With HSE06, we obtain for Ba2SrCaSe3S in C2/m (C2/m order with 42% unlike pairs) a calculated band-gap energy of 2.84 eV.

With SOGGA, we obtain for NbW2Mo4 in C2/m (at 4 gigapascals) a calculated band-gap energy of 0.00 eV.

With DD-r2SCANH, we obtain for elemental nitrogen in C2/c (at 2 gigapascals) a calculated band-gap energy of 13.50 eV. Measurements on N2 (Pa-3) find an optical gap of 8.5 eV (film, 6 K, VUV absorption).

Calculations on MgIr2Al2 in Pmmn with rev-vdW-DF2 yield a calculated band-gap energy of 0.00 eV.

Calculations on Mg5Zn3S8 in Pm with revPBE0 yield a calculated band-gap energy of 4.74 eV.

With r²SCAN, we obtain for Ni3AgCu2In2 in R3m a calculated band-gap energy of 0.00 eV.

Calculations on C4H8N3O4P in P1 (at 4.5 gigapascals) with r²SCAN yield a calculated band-gap energy of 3.60 eV.

With r2SCAN+rVV10, we obtain for Be2BO3H in R-3c (+3% biaxial strain in the (0001) plane, other dimensions held) a calculated band-gap energy of 6.36 eV.